First-principles data

| Compound | Space group | System | Theory | Remark | Result | measured |
|---|---|---|---|---|---|---|
| GeSiO4 | P21212 | (010) surface, 7.0 Å film | HSE06@PBE | - | theoretical Eg^dir 4.548 eV | - |
| ZrSi2N4 | Fd-3m | - | HSE03 | - | theoretical bandgap 4.10 eV | - |
| η-AuSn4 | Ccce | (110) surface, 8.7 Å film | GGA-PBE | doubtful | density of states within about 0.2 eV of the Fermi energy 0.478 states/eV per atom | - |
| Pb | - | slab model of the (0001) surface, ~15 Å thick | GGA-PBEsol | - | workfunction 3.88 eV | - |
| Sn2STe | R-3m | (11-20) surface, 8.5 Å film | GGA-PBE | - | theoretical Eg^dir 0.944 eV | - |
| ZnTe | F-43m | (110) surface, 19.3 Å film | PBE+D3(BJ) | - | VBM depth below vacuum 5.09 eV | ionisation energy 5.76 eV ((110) face) |
| monoclinic Hf2 O8 Si1 Sn1 | Pm, monoclinic | - | r2SCAN+rVV10 | doubtful: it includes the strain energy of another functional's geometry | ΔEf -3.11 eV atom⁻¹ | - |
| rock salt AlAs | Fm-3m, cubic | (001) surface, film 7.9 angstroms in thickness | PBEsol+SOC | - | workfunction 4.86 eV | - |
| Cu3NbSe2S2 | Cmm2 | - | GGA-PBE | - | theoretical widest band gap in the vicinity of the Fermi level 1.456 eV; theoretical E_LUMO − E_HOMO 1.456 eV | - |
| monoclinic In1 Nb1 Se2 Te2 | P2/m, monoclinic | - | PBE+D3(BJ) | doubtful: the average over energy may be far from the value at the Fermi level itself, and can even change the other way | density of states within about 0.4 eV of the Fermi energy 0.445 states/eV per atom | - |
| cubic Ag3 W1 | Fm-3m, cubic | - | GGA-PBE | doubtful | density of states within about 0.4 eV of the Fermi energy 0.823 states/eV per atom | - |
| trigonal Hf1 S1 Se3 Ti1 | P3m1, trigonal | Cl-for-Se substitution (Cl_Se) (site 3 of 3), 1 of 12 replaced | r2SCAN+rVV10 | - | density of states within about 0.4 eV of the Fermi energy 0.220 states/eV per atom | - |
| cubic Br6 Ca1 Cs1 Rb1 Zn1 | F-43m, cubic | - | PBE+D3 | - | G_VRH 14.35 GPa; VRH-averaged elastic modulus E 36.91 GPa; max. Γ phonon freq. (computed cell) 200.9 1/cm | - |
| zinc-blende SiGe | F-43m | (110) surface, 11.9 Å film, hydrogen-capped | PBE0@PBE | - | VBM depth below vacuum 5.22 eV | - |
| α-quartz BeF2 | P3_121, trigonal | (0001) surface, film 7.0 angstroms in thickness | DFT-LDA | - | E_vac − E_CBM 2.48 eV | - |
| rhombohedral Mg1 Pb1 Se1 Te1 | R3m, rhombohedral | (11-20) surface, film 8.5 angstroms in thickness | HSE06@PBE | - | E_vac − E_CBM 3.29 eV | - |